RuTiCN (P63mc) by MACE-MPA-0 (machine-learned potential) (remark: without LO-TO splitting) → highest-frequency Γ mode without LO–TO splitting 460 cm-1
WMoO6 (C2/m) by RPBE (remark: doubtful: it includes the strain energy of another functional's geometry) → ΔEf -1.8 eV/atom
ordered Hf0.5Ti0.5O2 (P21/m) by PBEsol → atomic volume 11 A^3/atom
Pr4FeHg (F-43m) by PBE → atomic volume 28 A^3/atom
CuO (P42/mmc), +0.5% biaxial strain in the (001) plane by PET-OMat-S (machine-learned potential) (remark: without LO-TO splitting) → highest-frequency Γ mode without LO–TO splitting 520 cm-1 [experimental value: unstrained CuO (monoclinic tenorite, C2/c): highest zone-centre phonon = 633.5 cm⁻¹ (powder, in situ Raman)]
GeSi5 (C2/m), +2% uniaxial strain along [010] by PBEsol → energy difference ΔE with respect to the unstrained lattice 3.816 meV per atom, uniaxial stress (tension positive) 2.953 GPa
SiGe (Pm) by PBEsol → length of lattice vector a 6.797 Å, lattice constant b 3.934 Å, unit-cell edge length c 6.799 Å, ρ_calc 3.900 g/cm^3, mean nearest-neighbor separation 2.385 Å, β (conventional cell) 109.4 °
Ta2Nb4C3 (P-3m1), -1.5% uniaxial strain along [1-100] by rev-vdW-DF2 (remark: doubtful: the k-mesh, or the interpolation on it, may be too coarse) → electronic DOS in a window of about ±0.2 eV centered on the Fermi energy 0.378 states/eV per atom
InS (P-6m2), -1.5% biaxial strain in the (0001) plane by PBE+D3(BJ) → length of lattice vector a 3.813 Å, unit-cell edge length c 16.18 Å, ρ_calc 4.790 g/cm^3, mean nearest-neighbor separation 2.515 Å, shortest In nearest-neighbour distance 2.515 Å, longest In bond length in the first coordination shell 2.782 Å [experimental value: unstrained InS (Pnnm): density = 5.18 g/cm³]
DyFe6Au2Ga4 (Immm) by PBE → length of lattice vector a 5.108 Å, lattice constant b 8.544 Å, unit-cell edge length c 8.857 Å
CdZn6O7 (Imm2) by LDA → conduction-band effective mass 0.12 m₀
CdI2-type SnSe2, -1% biaxial strain in the (0001) plane by MACE-MPA-0+D3(BJ) (machine-learned potential) → energy difference ΔE with respect to the unstrained lattice 1.931 meV per atom, average of the two in-plane principal stresses (tension taken as positive) -1.227 GPa
ordered Hf0.25Zr0.75O2 (Pm), +2.4% biaxial strain in the (001) plane, other dimensions held by PBEsol (remark: doubtful) → conduction-band effective mass 1.54 m₀
Cd3S2Te (P3m1) by PBEsol → elastic stiffness coefficient c44 12.64 GPa, polycrystalline Poisson's ratio ν (Hill average) 0.368, polycrystalline longitudinal elastic wave velocity vl 3.703 km/s, transverse wave speed cT in a polycrystalline solid 1.692 km/s, ΘD (elastic) 187.6 K
Pt3TeSe5 (P3m1) by PBE (remark: doubtful: the average over energy may be far from the value at the Fermi level itself, and can even change the other way) → electronic DOS in a window of about ±0.2 eV centered on the Fermi energy 0.269 states/eV per atom
HfZr3C2N2 (Cm), -1.5% biaxial strain in the (001) plane by PET-OMAD-S (machine-learned potential) → energy difference ΔE with respect to the unstrained lattice 8.757 meV per atom, average of the two in-plane principal stresses (tension taken as positive) -7.863 GPa